NbP (space group I41md, no. 109) by DFT-r2SCAN -> Voigt–Reuss–Hill shear modulus 113.6 GPa, VRH-averaged elastic modulus E 285.3 GPa, single-crystal elastic constant C11 342.3 GPa, single-crystal elastic constant C12 152.2 GPa, single-crystal elastic constant C13 125.9 GPa, single-crystal elastic constant C33 277.1 GPa; vs observed: C11 350 GPa (tetragonal non-centrosymmetric, single crystal, 77 K, ultrasound pulse-echo), C33 280 GPa (tetragonal, 1.8 K, ultrasound pulse-echo with density)
Zr3Ti4N7 (space group R3m, no. 160) by MACE-MPA-0 (machine-learned potential) -> bulk modulus B 256 GPa
ordered Ba0.5Ca0.5HfO3 (space group I-42m, no. 121), at 3 GPa by r2SCAN+D3(BJ)-ATM -> V/N 13.4 Å³/atom
ScPb2TaO6 (space group Pmm2, no. 25), +0.5% biaxial strain in the (001) plane by MACE-MPA-0 (machine-learned potential) -> strain energy Es 0.485 meV atom⁻¹, mean in-plane stress σ∥ (positive = tensile) 1.088 GPa
open-framework Si (Si24) by DFT-PBE -> Voigt–Reuss–Hill shear modulus 47.24 GPa, VRH-averaged elastic modulus E 117.7 GPa, ΔE relative to the 2H diamond structure 79.16 meV atom⁻¹, Poisson's ratio from the Hill-averaged bulk and shear moduli 0.246, HV (empirical estimate) 7.134 GPa; vs observed: Si (Fd-3m): shear modulus 64 GPa (300 K), Young's modulus 160 GPa (300 K, nominal value), microindentation hardness 1150 kgf/mm²; Si (cubic, Fd-3m): Poisson's ratio 0.28
alpha-Ga, +3.6% biaxial strain in the (100) plane by DFT-PBE (remark: without LO-TO splitting) -> maximum zone-center phonon frequency (no LO-TO splitting) 210 cm-1; vs observed: unstrained Ga (Cmce): highest zone-centre phonon 246 cm⁻¹ (Raman scattering)
rock-salt AgCl (space group Fm-3m) by PBEsol+D3(BJ) -> V/N 19.7 Å³/atom; vs observed: volume 21.33 Å³/atom (diffraction)
ZrTi2NiSi4 (space group Pmm2) by DFT-PBE -> theoretical band gap 0.00 eV
TaSbO5 (space group P2/m) by DFT-PBEsol -> V/N 12.3 Å³/atom
HfTi2N3 (space group P-3m1), +1.6% biaxial strain in the (11-20) plane by LDA (VWN) -> D(E) averaged from about 0.2 eV below to about 0.2 eV above EF 0.366 states/eV per atom
InCuO (space group C2/c) by DFT-r2SCAN -> shortest In nearest-neighbour distance 2.354 angstrom, longest In bond length in the first coordination shell 2.396 angstrom
ordered Hf0.5Zr0.5SeTe (space group Pm, no. 6), -1% uniaxial strain along [010] by DFT (LDA) -> D(E) averaged from about 0.2 eV below to about 0.2 eV above EF 0.220 states/eV per atom
ordered Sn0.125Si0.875 (space group P-43m, no. 215) by DFT-PBE -> lowest optical phonon frequency at Γ (imaginary shown as negative) 96.96 cm-1
6H-ZnS, started as P63mc by r2SCAN+D4 -> E_f -1.04 eV per atom; vs observed: ZnS (phase not stated): formation enthalpy -206 kJ/mol (298 K)
TiNi5 (space group F-43m, no. 216), on the lattice of ZrNi5 by LDA (VWN) -> theoretical band gap 0.00 eV
β-quartz SiO2, -2.4% biaxial strain in the (0001) plane by HSE06@PBE -> theoretical band gap 7.46 eV; vs observed: unstrained SiO2 (phase not stated): band gap 9.0 eV (300 K)
Au3Ag2In2Sn3 (space group C2/m, no. 12) by PET-OMat-S (machine-learned potential) -> Voigt–Reuss–Hill shear modulus 6.43 GPa, VRH-averaged elastic modulus E 18.54 GPa
ordered InSe0.5S0.5 (space group Cm, no. 8) by r2SCAN+rVV10 -> theoretical band gap 0.90 eV
HfNbNO3 (space group P21), -1% biaxial strain in the (001) plane by SevenNet-l3i5 (machine-learned potential) -> strain energy Es 2.672 meV atom⁻¹, mean in-plane stress σ∥ (positive = tensile) -3.765 GPa
Fe5Pt2Ni3 (space group P2/m, no. 10) by DFT-r2SCAN -> magnetization M 1.73 Bohr magnetons per atom
Bi4NO4Br (space group C2/m, no. 12) by DFT-PBEsol -> ⟨d⟩ from the Br site to its 8 NNs 3.188 angstrom
NaMgHI2 (space group P2/m) by PW91 -> hole effective mass mh* harmonically averaged over directions 0.733 mₑ
gamma-CuTi-type TiAg, +1.5% uniaxial strain along [100] by EAM (force field) -> strain energy Es 0.977 meV atom⁻¹, uniaxial stress σ (positive in tension) 1.024 GPa
BN, sheet by DFT-HSE06 -> CBM depth below vacuum 1.00 eV